Calculated properties

Compound; Symmetry; System; Theory; Remark; Volume [Å³ per atom]; experimental value
MoPtNi₂; I4̄m2; -; MACE-MPA-0 (machine-learned potential); -; 13.2; -
CsNbF₃; Pm3̄m; -; GAM; -; 17.9; -
Ag₂CdSe₄; I4₁/a; -; HSE12; -; 23.1; -
WCu; P-1; -; r²SCAN; -; 13.9; -
VNb₃; Fm3̄m; -; TPSS; -; 16.8; -
LaInC; P4/nmm; -; HSE06; -; 24.5; -
wurtzite magnesium selenide; -; +1.5% biaxial strain in the (11-20) plane; GGA-PBEsol; -; 26.5; -
Eu₂CdBi₂; Cmc2₁; -; GGA-PBEsol; -; 31.1; -
TaTiW₈; P1̄; -; r²SCAN; -; 16.0; -
ScHfZr3; Cm; +2.4% biaxial strain in the (001) plane; HSE06; -; 24.1; -
BAl₂P₃; Immm; -; rev-vdW-DF2; -; 14.1; -
La₃YO; Pm3̄m; -; r²SCAN; -; 28.0; -
AuPt; Pmmn; -; r2SCAN+SOC; -; 16.3; -
LuMgNO; P4/mmm; +3% biaxial strain in the (110) plane; rev-vdW-DF2; -; 12.6; -
Na₂MgCdAs₂; P4̄m2; -; BEEF-vdW; -; 23.9; -
VNi₂Ga; P4/mmm; -; r2SCAN+rVV10; -; 11.7; VNi2Ga (Fm-3m): volume = 12.23 Å³/atom (diffraction)
Ca2RuGaN; P4/mmm; -; r²SCAN; -; 18.6; -
BeZn₃SeS₃; Pmm2; -; r²SCAN; -; 18.9; -
Pd₂Ni₃In₃; P6̄2m; -; r²SCAN; -; 16.1; -
TiPdAl; P6₃/mmc; +1% biaxial strain in the (0001) plane; PET-OMAD-S (machine-learned potential); -; 15.1; -
Y₄Ti₄Pb₃Ge; I4mm; -; HSE06; doubtful; 23.8; -
aluminium selenide; R3̄m; -; optPBE-vdW; -; 22.6; Al2Se3 (Cc): volume = 24.63 Å³/atom (diffraction)
ScAl₃N₄; P3m1; -; LDA; -; 11.1; -
CdPb₂S₃; Immm; -; GGA-PBEsol; -; 23.7; -